First-principles data

When Nb3Te2 (#139) (-1% (001) biaxial strain) is calculated with HSE06+D3(BJ) (remark: without LO-TO splitting), the highest-frequency Γ mode without LO–TO splitting is 290 cm^-1.
Experiment gives SiC (15-layer polytype, R3m) a size of the birefringence of 0.0474 (doped, at 584 nm, interference fringes in a prism). Experiment gives SiC (15R, R3m) at ambient pressure an electronic permittivity of 6.52 (in the basal plane, 300 K) and a refractive index of 2.65 (in the basal plane). When 15R-silicon carbide (#160) (at a pressure of 20 GPa) is calculated with DFT-r2SCAN, the lowest ω_opt(Γ) (< 0 if imaginary) is 171.2 cm^-1, the average high-frequency dielectric constant is 6.446, the n_avg (long-wavelength limit, mean over directions) is 2.539 and the optical anisotropy Δn (ne − no) is 0.045.
We ran PET-OMAD-S (machine-learned potential) on AuIn2SbSn2 (#166) and found that its mean atomic volume is 25.0 Å^3/atom.
We ran DFT-HSE06 on PtNiCoAl3 (P4mm) and found that its bulk modulus is 190 GPa.
We ran AM05 on As2Be2LiNa (#164) (remark: without LO-TO splitting) and found that its highest-frequency Γ mode without LO–TO splitting is 596 cm^-1.
When HgMg2Te6Zn3 (#156) is calculated with DFT-PBEsol, the E_f is -0.48 eV per atom.
We ran DFT-HSE06 on AuGaSTe (#24) and found that its calculated bandgap is 0.54 eV.
We ran DFT-HSE06 on CaInSnH (P3m1) and found that its E_f is -0.31 eV per atom.
When CaCs2Mg2S4 (#12) is calculated with DFT-PBEsol, the lowest ω_opt(Γ) (< 0 if imaginary) is 40.66 cm^-1, the average high-frequency dielectric constant is 4.176 and the n_avg (long-wavelength limit, mean over directions) is 2.044.
We ran HISS on Al4Ca2S7Se (#6) (remark: doubtful: it includes the strain energy of another functional's geometry) and found that its excess enthalpy over a mechanical mixture of Cccm CaAl2Se4 and Cccm CaAl2S4 is 4.856 meV/atom.
When AgLuSe3Sr (#63) is calculated with DFT (LDA), the conduction-band effective mass is 0.63 m0.
When Mo3NbTa2 (#35) is calculated with DFT-PBEsol, the density of states N(E) averaged over approximately EF ± 0.2 eV is 0.706 states/eV per atom, the Voigt–Reuss–Hill shear modulus is 83.21 GPa, the E_VRH is 223.2 GPa, the free-carrier plasma energy averaged over all directions is 7.057 eV, the orientation-averaged ρλ product is 7.245 10⁻¹⁶ Ω m² and the Poisson's ratio (Voigt–Reuss–Hill average) is 0.342.
When CsSnH2Br (Cm) is calculated with DFT-HSE06, the E_f is -0.51 eV per atom.
When Li2SrBr4 (C2/m) is calculated with DFT-PBEsol, the low-frequency dielectric constant is 6.1.
When HfIr2La (#123) is calculated with DFT-r2SCAN, the calculated bandgap is 0.00 eV.
We ran PBEsol+SOC on Hg3BiClI2 (Pm) and found that its mean atomic volume is 36.2 Å^3/atom.
We ran DFT-PBEsol on CsH4N2Rb (#6) and found that its mean atomic volume is 16.0 Å^3/atom.
We ran HSEsol on HfIn2Pt2 (C2/m) and found that its mean atomic volume is 19.6 Å^3/atom.
When Ru2Sb2Y (#139) is calculated with DFT-r2SCAN, the crystal density is 8.467 g/cm³, the nearest-neighbor distance averaged over all atoms is 2.726 Å, the cell parameter a is 4.388 Å, the c-axis lattice parameter is 10.89 Å and the average distance from the Y site to its 16 nearest neighbors is 3.453 Å.
When Ga2GeN4Zn (#82) is calculated with PET-OMAD-S (machine-learned potential), the lowest ω_opt(Γ) (< 0 if imaginary) is 170.7 cm^-1.
We ran DFT-r2SCAN on CdEu4STe4 (#160) and found that its E_f is -1.73 eV per atom.
When IrPdPt2 (#123) is calculated with DFT (LDA), the calculated bandgap is 0.00 eV.
We ran MACE-MPA-0 (machine-learned potential) on BBrCd2ClO3Rb (#146) and found that its E_f is -1.78 eV per atom.
We ran DFT-PBEsol on NiSi2Zr2 (#71) and found that its E_f is -0.98 eV per atom.